Calculated properties

Q: What does DFT (LDA) give for CdN2Zr (R-3m, rhombohedral)?
A: The calculated min. direct gap is 2.230 eV.

Q: What does DFT (LDA) give for GaPdSc (P-6m2, hexagonal)?
A: The density of states within about 0.2 eV of the Fermi energy is 0.586 states/eV per atom and the mean Fermi speed is 4.412 10⁵ m/s.

Task: estimate the DFT-r2SCAN result for CaTi2Pt2 (I4/mmm) (on the lattice of CaZr2Pt2).
Answer: density of states within about 0.2 eV of the Fermi energy 0.646 states/eV per atom

Task: estimate the evGW0@PBEsol result for clinopyroxene GeMgO3.
Answer: calculated band-gap energy 5.5 eV
In experiments on GeMgO3 (Pbca), the optical gap is 5.68 eV (polycrystal, 295 K, diffuse reflectance).